DFT results

Compound; Space group; Case; measured; Method; Remark; Result
Ni2GeS4; Fd-3m; -; -; WC; -; atomic volume 16.4 A^3/atom
Na₃Mn₂AsO₆; C2/m, monoclinic; -; -; DFT-r2SCAN; doubtful; hole effective mass (harmonic mean over directions) 3.899 mₑ
ZrSn₂S₆; P3̄1m, trigonal; P3̄1m-type order, 33% pairs of dissimilar atoms; -; r²SCAN+D3(BJ); -; me* 0.49 mₑ
Co₂Ni₂Cu; R3m, rhombohedral; -; -; DFT-PBEsol; -; atomic volume 10.5 A^3/atom
MgCuAgI₄; Aem2, orthorhombic; -; -; PET-OMat-S (machine-learned potential); -; bulk elastic modulus 14 GPa
Cd₃SnS₃Se; P4/mmm, tetragonal; -; -; PET-MAD-S 1.6 (machine-learned potential); -; atomic volume 21.8 A^3/atom
Y₂Pd₅Si₂; P4/mmm, tetragonal; -; -; DFT-PBEsol; -; "DOS within ~0.2 eV of EF 0.332 states/eV per atom; isotropic shear modulus μ (Hill approximation) 62.38 GPa; Hill-averaged Young's modulus 163.9 GPa; elastic constant C11 200.9 GPa; elastic constant C12 109.8 GPa; elastic constant C13 119.0 GPa"
delta-TiH2; Fm-3m; +1% uniaxial strain along [110]; -; PET-MAD-S 1.6 (machine-learned potential); -; lowest zone-center optical phonon frequency (negative if imaginary) 1139 cm⁻¹
SrNiF₆; R3̄, rhombohedral; -; SrNiF6 (R-3m): volume 12.02 Å³/atom (diffraction); PET-OMAD-S (machine-learned potential); -; atomic volume 13.7 A^3/atom
Co6RhNi; Pmm2; -; -; DFT (LDA); -; "DOS within ~0.2 eV of EF 1.084 states/eV per atom; near-EF spin polarization -38.85 %; largest local spin magnetic moment μ_spin 1.652 μB"
La₂Co₂PbGe₃Si₂; Cm, monoclinic; -; -; DFT (LDA); doubtful: it includes the strain energy of another functional's geometry; total energy with respect to the C2-ordered phase -0.873 meV/atom
Na₂ScInCl₆; R3, rhombohedral; -; -; MACE-MPA-0 (machine-learned potential); -; atomic volume 28.5 A^3/atom
C₁₆Co₂F₂₄Se₈; P1̄, triclinic; using the C₁₆Co₂F₂₄S₈ cell parameters; -; DFT (LDA); -; computed electronic band gap 0.20 eV
Hf₃SSe₃Te₂; P3m1, trigonal; -; -; LDA+SOC; -; DOS within ~0.2 eV of EF 0.244 states/eV per atom
Ca₂LiGe₃Al₄; P4̄m2, tetragonal; -; -; DFT-HSE06; doubtful: it includes the strain energy of another functional's geometry; formation enthalpy -0.26 eV per atom
InCuO; P2₁/m, monoclinic; -; -; DFT-PBEsol; -; atomic volume 16.7 A^3/atom